Calculated properties

HSE06 predicts that cubic Hf₃Pb in Pm3̄m has a volume of 22.4 Å³/atom. LDA gives orthorhombic ordered CdSe₀.₇₅Te₀.₂₅ in Cmmm a volume of 23.1 Å³/atom. OFR2 predicts that cubic ordered Sc₀.₇₅In₀.₂₅N in Pm3̄m (P = 3 GPa) has a volume of 11.5 Å³/atom. r2SCAN+SOC gives tetragonal CdHg₂Zn₂Se₅ in I4̄m2 (-2% isotropic strain within the (001) plane) a volume of 26.0 Å³/atom. LDA predicts that alpha-titanium in P6₃/mmc (under uniaxial strain of +1% in the [0001] direction) has a volume of 16.2 Å³/atom. In experiments on unstrained Ti (P63/mmc), the volume is 17.66 Å³/atom (diffraction). vdW-DF2 gives CaSnF6 in P312 a volume of 16.0 Å³/atom. HISS predicts that rhombohedral Pd₃Te₂ in R32 has a volume of 21.3 Å³/atom. WC predicts that tetragonal Nb₂IrPd in P4/mmm has a volume of 15.7 Å³/atom. PET-OMat-S (machine-learned potential) gives monoclinic lead zirconium oxide (PbZrO₃) in P2₁/m (P = 12 GPa) a volume of 13.0 Å³/atom. As measured, PbZrO3 (Pbam) at ambient pressure has a volume of 14.27 Å³/atom (100 K, diffraction). GFN1-xTB (tight binding) predicts that rhombohedral Ga₇P₅Sb₂ in R3m has a volume of 24.2 Å³/atom. rVV10 gives 2H-niobium disulphide in P6₃/mmc a volume of 19.7 Å³/atom. r2SCAN gives Be4TeSe3 in Amm2 a volume of 19.4 Å³/atom. HSE06 predicts that orthorhombic TaW₃Mo₄ in Pmmm (+0.75% isotropic strain within the (100) plane) has a volume of 16.0 Å³/atom. GFN1-xTB (tight binding) gives orthorhombic ordered Hf₀.₂₅Ti₀.₇₅N in Pmmm a volume of 9.4 Å³/atom. PET-MAD-S 1.6 (machine-learned potential) gives tetragonal NbIn₂ in P4/mmm a volume of 21.8 Å³/atom. LDA predicts that Sr2Ca2Sb2S in I4/mmm has a volume of 30.8 Å³/atom. r2SCAN gives monoclinic potassium bisulfide (KHS) in P2₁/m a volume of 23.1 Å³/atom. optB86b-vdW gives rhombohedral Zr₃Si₃N₈ in R3̄m a volume of 11.0 Å³/atom. BLYP gives cubic SrPd₄Ag in F4̄3m a volume of 20.2 Å³/atom. SevenNet-l3i5 (machine-learned potential) gives rhombohedral LaPdAu₂ in R3m a volume of 22.8 Å³/atom. rVV10 gives monoclinic silicon arsenide (P = 6 GPa) a volume of 20.5 Å³/atom. PBEsol predicts that tetragonal Hf₂RhAu₃ in P4mm (under uniaxial strain of +0.5% in the [110] direction) has a volume of 17.5 Å³/atom. r2SCAN predicts that trigonal SbAuNiSn in P3m1 has a volume of 19.9 Å³/atom. r2SCAN predicts that ScAuO2 in R-3m (+3% biaxial strain in the (0001) plane) has a volume of 14.5 Å³/atom.